Calculated properties

crystal; symmetry; system; functional; remark; result; experimental value
MgO; R3̄m, no. 166; +1.5% biaxial strain in the (0001) plane, other dimensions held; rigid-ion Morse (force field); -; "strain energy per atom 5.170 meV/atom; mean in-plane normal stress in the tension-positive convention 5.557 GPa"; -
Cu2O; Pn-3m; +1% biaxial strain in the (111) plane; rigid-ion Morse (force field); -; atomic volume 13 Å^3/atom; unstrained Cu2O (Pn-3m): volume 12.97 Å³/atom (diffraction)
tetragonal BaFe2As2; I4/mmm; -; LDA; doubtful; near-Fermi-level density of states (DOS, window half-width ≈ 0.2 eV) 0.661 states/eV per atom; -
CsNaClI; R3m, no. 160; -; HSE06@PBE; -; computed min. direct gap 4.415 eV; -
Ga₂Al₂Sb₃As; Fmm2, no. 42; -; PBEsol; doubtful: the gap is so narrow that the bands may be inverted; harmonic mean of the directional hole effective masses 0.102 m0; -
Bi2SSeTe; -; sheet; PBEsol; without LO-TO splitting; highest Γ-point phonon frequency 229 cm^-1; -
InN; -; -; PBEsol; -; "elastic stiffness c44 47.45 GPa; νH 0.325; theoretical Vickers hardness (Hv, empirical model) 8.105 GPa; isotropic aggregate VP 5.471 km s⁻¹; transverse elastic wave velocity in the polycrystal 2.789 km s⁻¹; θD from elastic constants 373.2 K"; "Knoop hardness 1140 kgf/mm² (wurtzite), Debye temperature 660 K (wurtzite, calorimetric, calorimetry); InN (P63mc): C44 55 GPa (film, grazing-incidence inelastic x-ray scattering)"
MgCoO₂; Pmn2₁, no. 31; -1% biaxial strain in the (010) plane; PBE+U; -; maximum local spin moment 2.662 μ_B; -
orthorhombic Ag₃Sn; -; +0.8% biaxial strain in the (001) plane; PET-OMAD-S (machine-learned potential); -; atomic volume 18 Å^3/atom; unstrained Ag3Sn (Pmmn): volume 18.49 Å³/atom (diffraction)
TaNbN2; P3m1; -; r2SCAN; -; "near-Fermi-level density of states (DOS, window half-width ≈ 0.2 eV) 0.229 states/eV per atom; avg. Fermi velocity vF 3.346 10⁵ m/s"; -
Sc₂InAl₂N₅; R3̄m, no. 166; -; PBEsol; -; "lattice parameter a 3.089 Å; unit-cell edge length c 37.55 Å; mass density 5.277 g/cm³; mean distance to the closest neighbouring atom 2.157 Å"; -
GeBi₃SbTe₇; P3m1, no. 156; -; HSE06@PBE; -; computed min. direct gap 0.765 eV; -